First-principles data

Q: What does HSE06+D3 give for a two-dimensional structure of monoclinic ZrSn2S2Se4 (C2/m, monoclinic) (2 layers thick) (remark: doubtful: differences from other cells or methods may come from unequal k-meshes, smearings or other settings)?
A: The calculated direct band gap is 1.524 eV.

Task: estimate the HSE06 result for monoclinic ordered MoSe1.6Te0.4 (Cm, monoclinic) (remark: doubtful: the k-points may have missed a band edge, or a crossing of bands).
Answer: calculated direct band gap 1.837 eV

Q: What does r²SCAN give for tetragonal ordered PbS0.6Se0.4 (I4/mmm, tetragonal)?
A: The calculated direct band gap is 0.625 eV.

Q: What does r2SCAN+D3(BJ)-ATM give for monoclinic BaH4O2Br2 (C2/c, monoclinic)?
A: The calculated direct band gap is 5.217 eV.

Q: What does HSE06 give for monoclinic In4GaAs4Sb (Cm, monoclinic)?
A: The calculated direct band gap is 0.245 eV.

Q: What does PBEsol+D3(BJ) give for the tetragonal LiSrBi(100) surface (P4/nmm, tetragonal) (d_slab = 12.0 Å)?
A: The calculated direct band gap is 0.252 eV.

Task: estimate the HSE06 result for rhombohedral InAl3P2As2 (R3m, rhombohedral).
Answer: calculated direct band gap 2.467 eV

Task: estimate the HSE06 result for the (100) surface of Ag2TeS (Cmc21) (4.4 Å film).
Answer: calculated direct band gap 2.163 eV

Q: What does r²SCAN give for the hexagonal CaHSBr(11-20) surface (P63mc, hexagonal) (d_slab = 8.7 Å)?
A: The calculated direct band gap is 4.715 eV.

Q: What does LDA give for the trigonal ZnBi2O6(11-20) surface (P-31m, trigonal) (d_slab = 8.2 Å)?
A: The calculated direct band gap is 0.756 eV.
In experiments on bulk ZnBi2O6 (P42/mnm), the optical gap is 1.53 eV (diffuse reflectance).

Task: estimate the HSE06 result for LiLuF4 (I41/a).
Answer: calculated direct band gap 10.02 eV
When it is measured, the band gap is 11.0 eV (scheelite).

Task: estimate the r2SCAN+D3(BJ)-ATM result for the (100) surface of K3InBr4 (I4/mmm) (16.3 Å film).
Answer: calculated direct band gap 2.771 eV

Q: What does HSE06 give for the monoclinic La4N2O3(010) surface (C2/m, monoclinic) (d_slab = 3.7 Å)?
A: The calculated direct band gap is 2.212 eV.

Q: What does LDA give for the orthorhombic ordered PbS0.4Se0.6(010) surface (Immm, orthorhombic) (d_slab = 12.1 Å)?
A: The calculated direct band gap is 1.096 eV.

Q: What does WC give for trigonal MgCd2STe2 (P3m1, trigonal)?
A: The calculated direct band gap is 0.398 eV.

Task: estimate the HSE06 result for the monoclinic ScSeS(110) surface (C2/m, monoclinic) (d_slab = 14.5 Å).
Answer: calculated direct band gap 1.510 eV

Task: estimate the HISS+SOC result for the orthorhombic HgSe(100) surface (Pmmn, orthorhombic) (d_slab = 4.3 Å).
Answer: calculated direct band gap 2.394 eV
When bulk HgSe (F-43m) is measured, the band gap is 0.0 eV (zero-gap material).

Q: What does PBEsol give for the monoclinic Ba2Cu2Cd2S5(100) surface (C2/m, monoclinic) (d_slab = 13.2 Å)?
A: The calculated direct band gap is 1.240 eV.
As measured, bulk Ba2Cu2Cd2S5 (C2/m) has a band gap of 2.21 eV (UV-vis diffuse reflectance).

Q: What does optPBE-vdW give for the tetragonal SnGeSi4(100) surface (I-4m2, tetragonal) (hydrogen-terminated film, 6.0 Å thick)?
A: The calculated direct band gap is 1.192 eV.

Task: estimate the MS-PBEl result for the orthorhombic Cu2SiSSe2(100) surface (Cmc21, orthorhombic) (d_slab = 17.0 Å).
Answer: calculated direct band gap 1.515 eV

Q: What does HSE06 give for SrCuO4 (P-1)?
A: The calculated direct band gap is 2.320 eV.

Task: estimate the HSE06 result for the rhombohedral ordered Hg0.6Zn0.4Te(11-20) surface (R3m, rhombohedral) (d_slab = 4.5 Å).
Answer: calculated direct band gap 2.350 eV

Task: estimate the HSE06+D3(BJ) result for a sheet of In2Te5(II) (C2/c) (1 layer).
Answer: calculated direct band gap 1.919 eV

Q: What does N12-SX give for the orthorhombic Mg2ZnO3(010) surface (Cmmm, orthorhombic) (d_slab = 19.1 Å)?
A: The calculated direct band gap is 4.718 eV.

Q: What does PBEsol give for the (11-20) surface of NaN3 (R-3m) (10.9 Å film)?
A: The calculated direct band gap is 3.997 eV.

Q: What does LDA give for the (010) surface of Pb5SSe3Te (Cm) (4.3 Å film)?
A: The calculated direct band gap is 1.399 eV.

Q: What does HSEsol give for the monoclinic SnTaNbO6(010) surface (Cm, monoclinic) (d_slab = 5.8 Å)?
A: The calculated direct band gap is 3.912 eV.

Task: estimate the SCAN+rVV10 result for monoclinic Sn2ZrF8 (C2/m, monoclinic).
Answer: calculated direct band gap 4.295 eV

Q: What does HSE12s give for the monoclinic K2HSBr(010) surface (P21/m, monoclinic) (d_slab = 9.6 Å)?
A: The calculated direct band gap is 4.097 eV.

Q: What does HSE06 give for the (100) surface of Cs2SnCl4Br2 (I4/mmm) (15.0 Å film)?
A: The calculated direct band gap is 3.562 eV.

Q: What does HISS give for tetragonal SrGaAlSe4 (P4/nbm, tetragonal)?
A: The calculated direct band gap is 3.459 eV.

Q: What does N12-SX give for monoclinic MgAg2SiSSe3 (Cm, monoclinic)?
A: The calculated direct band gap is 2.064 eV and the directionally averaged hole effective mass (harmonic mean) is 0.822 mₑ.